Calculated properties

Calculations on lanthanum oxyorthosilicate [C2/c] with DFT (PBEsol) (remark: without LO-TO splitting) yield a highest optical phonon frequency at Γ of 921 1/cm.

With rev-vdW-DF2, we obtain for PtMoSe3Te [Pm] a DOS within ~0.2 eV of EF of 0.615 states/eV per atom.

With DFT (PBEsol), we obtain for V3Cr2C2N3 [R3m] a mean atomic volume of 9 Å³/atom.

With HSE06+D3, we obtain for carbon disulfide [Cmce] a calculated electronic band gap of 4.3 eV.

Calculations on Ti2Co3NiAl10 [Amm2] (+0.8% uniaxial strain along [010]) with r2SCAN meta-GGA yield an a-axis length of 5.491 Å, a lattice parameter b of 5.538 Å, a length of lattice vector c of 14.31 Å, a density of 4.587 g cm⁻³, a ⟨dNN⟩ of 2.475 Å and a shortest Al–neighbor distance in the first coordination shell of 2.383 Å.

With PET-MAD-S 1.6 (machine-learned potential), we obtain for Zr8Pt [I4/mmm] a mean atomic volume of 22 Å³/atom.

With DD-RSH-CAM, we obtain for Y2MnZrS6 [R3] (parallel spin alignment) a largest on-site spin moment of 4.577 μB.

With SCAN, we obtain for MgIr2Ga2 [P4/mbm] (at 6 GPa) a DOS within ~0.2 eV of EF of 0.230 states/eV per atom.

With SevenNet-l3i5 (machine-learned potential), we obtain for Co2Fe3Ni2 [R3m] a ΔHf of 0.0 eV/atom.

Calculations on Si4AsN3O2 [P1] (P1-type order, 54% pairs of dissimilar atoms) with DFT (PBEsol) yield a mean atomic volume of 13 Å³/atom.

Calculations on Ni3Ga [I4/mmm] (uniaxially strained by +1.5% along [110]) with HISS yield a mean atomic volume of 11 Å³/atom.

With r2SCAN meta-GGA, we obtain for PbCd4Se5 [Imm2] (uniaxially strained by -1.5% along [001]) a mean atomic volume of 31 Å³/atom.

Calculations on ordered In0.25Al0.75As [I4/mmm] with DFT-LDA yield a DOS within ~0.2 eV of EF of 0.500 states/eV per atom.

With r²SCAN+D3(BJ), we obtain for titanium trisulfide [Cmcm] a mean atomic volume of 19 Å³/atom. As measured, TiS3 (P21/m) has a volume of 18.12 Å³/atom (293 K, diffraction).

With r2SCAN meta-GGA, we obtain for Lu2Ir5B4 [Fmmm] a DOS within ~0.4 eV of EF of 0.245 states/eV per atom.

With HSE06 hybrid DFT, we obtain for KNbO3 [Pm-3m] (+1% uniaxial strain along [001]) an energy at which optical absorption first reaches 10 per micrometre of 3.700 eV, a reflectivity at 589 nm of 15.16 %, a n(589 nm) of 2.275, a 589 nm extinction coefficient of 0.000 and a n(193 nm) of 2.142. When unstrained KNbO3 (Amm2) is measured, the refractive index is 2.21 (single crystal).

Calculations on Cr5Ru3 [Cmmm] with DFT (PBEsol) yield a ΔHf of 0.2 eV/atom.

Calculations on SrFe2O6 [P6_3/mcm] with MACE-MPA-0 (machine-learned potential) (remark: not the ground state) yield a GH of 32.53 GPa, a VRH-averaged elastic modulus E of 85.24 GPa, an elastic constant C11 of 151.6 GPa, an elastic constant C12 of 77.73 GPa, an elastic constant C13 of 39.18 GPa and an elastic constant C33 of 93.40 GPa.

Calculations on Pb2Hg2SSe3 [P3m1] with DFT (PBEsol) yield a mean atomic volume of 32 Å³/atom.

With r2SCAN meta-GGA, we obtain for CrRu2Ir6 [C2/m] (biaxially strained by -0.8% in the (001) plane) an a-axis length of 13.94 Å, a lattice parameter b of 2.685 Å, a length of lattice vector c of 6.745 Å, a density of 19.05 g cm⁻³, a ⟨dNN⟩ of 2.625 Å and a shortest Ru–neighbor distance in the first coordination shell of 2.607 Å.

Calculations on CuAl3As2Se2 [P-4m2] with DFT (PBEsol) yield an average electron effective mass of 0.12 m0.

Calculations on Zr2Cr2CN3 [Imm2] (FM state) with DFT (PBEsol) yield an a-axis length of 2.984 Å, a lattice parameter b of 11.32 Å, a length of lattice vector c of 4.899 Å, a density of 6.830 g cm⁻³ and a ⟨dNN⟩ of 2.012 Å.

Calculations on ZrSiC2 [P3m1] (-1.5% biaxial strain in the (0001) plane) with HSE06@PBE yield a calculated electronic band gap of 0.7 eV.

With r2SCAN meta-GGA, we obtain for Y3Mn4Ge4 [Immm] a mean atomic volume of 19 Å³/atom.

Calculations on Sr2Mg2ZnIn3Si4 [Cm] with DFT (PBEsol) yield a softest optical mode frequency at q = 0 (negative if unstable) of 55.31 1/cm.

Calculations on Ta5C3Sb2 [R-3m] with vdW-DF3-opt1 (remark: doubtful: it includes the strain energy of another functional's geometry) yield a ΔHf of -0.4 eV/atom.

Calculations on Pd2Pt6In [Imm2] with vdW-DF-cx yield a DOS within ~0.2 eV of EF of 1.048 states/eV per atom.

Calculations on KAlSe2 [I-42d] (at 2 GPa) with DFT-LDA yield a mean atomic volume of 25 Å³/atom.

With M06-2X, we obtain for beta-NaFeO2-type zinc germanium nitride (uniaxially strained by +2.25% along [100]) a calculated electronic band gap of 6.6 eV. Experiment gives unstrained ZnGeN2 (orthorhombic, Pna21) a band gap of 3.3 eV (direct).

Calculations on Y2CoFeCSi2 [Cm] with DFT (PBEsol) yield a DOS within ~0.2 eV of EF of 0.502 states/eV per atom.

Calculations on ZrV2Se4Te2 [P3m1] (spins alternating (10-10) planes) with rev-vdW-DF2 yield a density of 6.148 g cm⁻³ and a ⟨dNN⟩ of 2.606 Å.

Calculations on RePd5 [Cmmm] (under biaxial strain of +2.4% in the (001) plane, other dimensions fixed) with HSE06 hybrid DFT yield a DOS within ~0.2 eV of EF of 0.637 states/eV per atom, an energy difference ΔE with respect to the unstrained lattice of 22.53 meV/atom and an average in-plane normal stress (+ tensile, − compressive) of 9.451 GPa.